| compound | space group | system | theory | remark | result | measured |
|---|---|---|---|---|---|---|
| HfPtSe$_{3}$Te | P3m1 | (0001)-plane biaxial strain: +0.75% | HSEsol | - | calculated minimum direct band gap 1.137 eV | - |
| ordered PbS$_{0.75}$Te$_{0.25}$ | C2/m | - | DFT (r2SCAN) | - | cell volume per atom 28.5 Å3/atom | - |
| Lu$_{3}$ScTi$_{2}$Co$_{6}$ | Cm | - | DFT-PBEsol | - | magnetic moment 0.16 μ_B/atom | - |
| Au2MgMnN2Ni4 | I4/mmm, no. 139 | -3% biaxial strain in (100), no Poisson relaxation | r²SCAN+rVV10 | not the ground state | magnetic moment 0.38 μ_B/atom | - |
| AlGa$_{3}$TiO$_{8}$ | Cm | - | DFT (LDA) | doubtful: it includes the strain energy of another functional's geometry | formation energy from the elements -2.64 eV per atom | - |
| Mg$_{2}$ZnCd$_{2}$O$_{5}$ | Imm2 | - | hybrid DFT (HSE06) | - | cell volume per atom 13.5 Å3/atom | - |
| Li$_{3}$VO$_{4}$ (trilithium vanadate) | I$\bar{4}$2m | - | DFT (r2SCAN) | - | cell volume per atom 10.5 Å3/atom | Li3VO4 (Pmn21): volume 10.65 Å³/atom (diffraction) |
| Nb$_{2}$Ta | C2/m | ε_[100] = +1.5%, uniaxial | hybrid DFT (HSE06) | - | DOS within ~0.2 eV of E$_{F}$ 1.199 states/eV per atom; Fermi velocity averaged over the Fermi surface 5.379 10⁵ m/s | - |